Simulation summary

We ran PBEsol on Cu4As6N12O in I-43m, no. 217 (P = 3 GPa) and found that its magnetic moment is 0.09 μB/atom.

We ran r²SCAN on Pt3Co5Pd2 in P3m1, no. 156 and found that its volume is 13.4 Å³/atom.

We ran DD-RSH-CAM on BiWN3 in R3c, no. 161 and found that its computed smallest direct gap is 2.031 eV.

When Ruddlesden-Popper Sr2SnO4 in I4/mmm, no. 139 is calculated with vdW-DF-C09, the volume is 15.1 Å³/atom.

When Ca2MgPt4Ge3 in P-4m2, no. 115 is calculated with r2SCAN+SOC, the density of states within about 0.2 eV of the Fermi level is 0.534 states/eV per atom.

When cubic KTaO3 (-0.5% isotropic strain within the (110) plane) is calculated with PBEsol, the volume is 12.6 Å³/atom. Experimentally, unstrained KTaO3 (Pm-3m) has a volume of 12.69 Å³/atom (298 K, diffraction).

When LaCuNiGe2 in I-4m2, no. 119 is calculated with LDA, the computed band gap is 0.00 eV.

We ran MACE-MPA-0 (machine-learned potential) on Pb7S2Se2Te3 in R-3m and found that its formation energy is -0.49 eV/atom.

When TaNb6Au in Amm2 is calculated with optB86b-vdW, the density of states within about 0.2 eV of the Fermi level is 0.844 states/eV per atom.

We ran PBEsol on Ni9ZnSb2 in P4/mmm, no. 123 and found that its magnetic moment is 0.03 μB/atom.

We ran optPBE-vdW on CrPtNi6 in P4/mmm, no. 123 and found that its density of states within about 0.4 eV of the Fermi level is 1.527 states/eV per atom and its largest spin moment on one atom is 1.319 μB.

When Ag2Au6InSb in C2 is calculated with PET-OMAD-S (machine-learned potential), the volume is 18.0 Å³/atom.

We ran HSE06 on LuScH4F2 in I4/mmm, no. 139 (lattice fixed to that of LuAlH4F2) and found that its computed smallest direct gap is 3.351 eV and its hole mass (harmonic mean over directions) is 0.549 m_e.

We ran rVV10+SOC on Sc2MnCo3 in P-3m1, no. 164 (lattice fixed to that of Sc2MnRh3) and found that its computed band gap is 0.00 eV.

We ran PBEsol on NaCaAs in F-43m and found that its formation energy is -0.84 eV/atom.

When ordered Cs1.5Rb0.5Se in I-42d, no. 122 is calculated with HISS+SOC (remark: doubtful: it includes the strain energy of another functional's geometry), the energy relative to the P-4m2 order is -1.060 meV/atom.

When CuWS4 in P2/c, no. 13 is calculated with PBEsol, the density of states within about 0.4 eV of the Fermi level is 0.505 states/eV per atom.

We ran r²SCAN on ordered Sn0.5Ge0.5Se0.5Te0.5 in Pmmm, no. 47 (P = 1 GPa) and found that its volume is 26.7 Å³/atom.

We ran HSE06 on orthorhombic CdP2 (P = 1 GPa) and found that its electron effective mass is 0.48 m_e.

We ran SCAN on AuAlTiSe4 in I-4 and found that its electron effective mass is 0.56 m_e.

When Ca2MnI6 in R-3, no. 148 is calculated with r2SCAN+rVV10, the shear modulus (Hill average) is 8.60 GPa, the Young's modulus (Hill average) is 21.69 GPa, the elastic constant C11 is 37.80 GPa, the elastic constant C12 is 10.74 GPa, the elastic constant C13 is 6.98 GPa and the elastic constant C33 is 19.58 GPa.

When Ge-III (+3% isotropic strain within the (100) plane) is calculated with revPBE0, the computed smallest direct gap is 1.339 eV and the median energy of the optical transitions is 3.345 eV.

When PtCd4 in Ccce is calculated with r²SCAN, the volume is 23.9 Å³/atom.

We ran GFN1-xTB (tight binding) on AgBr3 in R-3m, no. 166 and found that its elastic constant C11 is 27.24 GPa, its elastic constant C12 is 18.47 GPa, its elastic constant C13 is 37.74 GPa, its elastic constant C33 is 112.3 GPa and its elastic constant C44 is 0.25 GPa.

When β-quartz SiO2 (-1.6% [0001] uniaxial strain) is calculated with HSE06@PBE, the computed band gap is 7.55 eV. Experimentally, unstrained SiO2 (amorphous, fused silica) has a band gap of 8.9 eV.

We ran HSE12 on AuNi2InSn4 in P-3m1, no. 164 (-0.5% isotropic strain within the (11-20) plane) and found that its density of states within about 0.2 eV of the Fermi level is 0.327 states/eV per atom, its energy relative to the unstrained cell is 0.572 meV/atom and its mean in-plane stress, positive in tension is -0.869 GPa.

We ran r2SCAN+rVV10 on ZrSPo in Pnma, no. 62 (+3% [100] uniaxial strain) and found that its volume is 29.0 Å³/atom.

When ordered LaTa0.5Nb0.5O4 in C2, no. 5 is calculated with HSE06, the formation energy is -3.37 eV/atom.

When Ag2ZnSiO4 in Pc, no. 7 is calculated with r²SCAN, the lattice constant a is 5.475 Å, the lattice constant b is 5.459 Å, the lattice constant c is 8.784 Å, the density is 5.954 g/cm³, the mean distance to the nearest neighbour is 1.848 Å and the β of the conventional cell is 127.5 °. When it is measured, a = 5.42 Å (powder X-ray diffraction, on the paper's own axes).

When In2MnZnF6 in Fm-3m is calculated with PBEsol, the bulk modulus is 80 GPa.

When NbMoSe4 in Amm2, no. 38 is calculated with HSE12 (remark: doubtful: it includes the strain energy of another functional's geometry), the energy relative to the Pmmn order is 1.184 meV/atom.

When CoAg in P3m1, no. 156 is calculated with optB88-vdW, the magnetic moment is 0.82 μB/atom.